In experiments on KMgF3 (Pm-3m), the density is 3.15 g/cm³ (perovskite, single crystal, 293 K, bulk density). With HSE, we obtain for cubic perovskite potassium magnesium fluoride a computed least direct gap of 9.76 eV, a density of 3.11 g/cm³ and an energy above competing phases of -18 meV/atom.
Calculations on monoclinic Ca$_5$Ge$_3$O$_{11}$ (C2/m) with HSE yield a computed least direct gap of 5.19 eV, a computed band gap with spin-orbit coupling of 5.19 eV, a density of 3.76 g/cm³ and an energy above competing phases of 17 meV/atom.
Calculations on rhombohedral CaZrMo(PO$_4$)$_3$ (R3c) with r²SCAN+U yield a computed least direct gap of 3.46 eV.
With HSE, we obtain for trigonal sodium hexabromorhenate (P-31m) a computed least direct gap of 2.83 eV.
Calculations on rhombohedral SbAsTe$_3$ (R3m) with r²SCAN+D4 yield a computed least direct gap of 0.33 eV.
Calculations on sodalite-type Ca$_4$Al$_6$O$_{12}$S (I-43m) with HSE yield a computed least direct gap of 4.96 eV.
With HSE, we obtain for tetragonal BaAg$_2$SnS$_4$ (I-42m) a computed least direct gap of 2.21 eV.
With r²SCANh, we obtain for CuIn2PSe2 (I-4m2) a computed least direct gap of 0.72 eV, a computed band gap with spin-orbit coupling of 0.68 eV, a density of 5.37 g/cm³ and an energy above competing phases of 3 meV/atom.
Calculations on BaZnOTe (Cmcm) with HSE yield a computed least direct gap of 2.55 eV and a computed band gap with spin-orbit coupling of 2.21 eV.
Calculations on Ca2Ga2O5 (Ima2) with HSE yield a computed least direct gap of 4.02 eV.
With HSE, we obtain for trigonal MgGeTeO$_6$ (P-31c) a computed least direct gap of 5.00 eV, a density of 5.47 g/cm³ and an energy above competing phases of -10 meV/atom.
Calculations on orthorhombic PdAsS (Pbcn) with HSE06+D3 yield a computed least direct gap of 1.60 eV, a computed band gap with spin-orbit coupling of 1.49 eV, a density of 6.29 g/cm³ and an energy above competing phases of -13 meV/atom.
Calculations on tetragonal Li$_2$BaTa$_2$O$_7$ (I4/mmm) with HSE yield a computed least direct gap of 4.05 eV.
Calculations on monoclinic Ag$_2$PbHgTe$_2$Se$_2$ (C2) with HSE06+D3 yield a computed least direct gap of 0.14 eV, a computed band gap with spin-orbit coupling of 0.00 eV, a density of 7.19 g/cm³ and an energy above competing phases of 164 meV/atom.
With HSE, we obtain for Cu2ZnSiO4 (Pc) a computed least direct gap of 2.03 eV.
With HSE, we obtain for MnAs2O6 (P-31m) a computed least direct gap of 3.76 eV and a computed band gap with spin-orbit coupling of 3.65 eV.
With r²SCAN, we obtain for Sr2CoN2 (I4/mmm) a computed least direct gap of 0.78 eV.
With HSE, we obtain for Na2AgP (P63/mmc) a computed least direct gap of 0.25 eV.
With HSE06+D3, we obtain for rhombohedral Bi$_2$MgS$_4$ (R-3m) a computed least direct gap of 1.63 eV, a computed band gap with spin-orbit coupling of 0.91 eV, a density of 6.00 g/cm³ and an energy above competing phases of 61 meV/atom.
Calculations on hexagonal ScAlCO (P6$_3$mc) with HSE yield a computed least direct gap of 3.46 eV.
Experimentally, GaP (wurtzite, P63mc) has a band gap of 2.13 eV (nanostructure, 4 K). Calculations on hexagonal gallium phosphide with HSE yield a computed least direct gap of 2.20 eV.
Calculations on ZnSnAsP (I212121) with HSE yield a computed least direct gap of 1.20 eV.
Calculations on monoclinic Ca$_2$V$_3$O$_8$ (C2/m) with HSE yield a computed least direct gap of 2.66 eV.
Experiment gives InSe (R3m) a smallest direct gap of 1.35 eV (rhombohedral). With HSE, we obtain for γ-indium monoselenide (R3m) a computed least direct gap of 1.15 eV.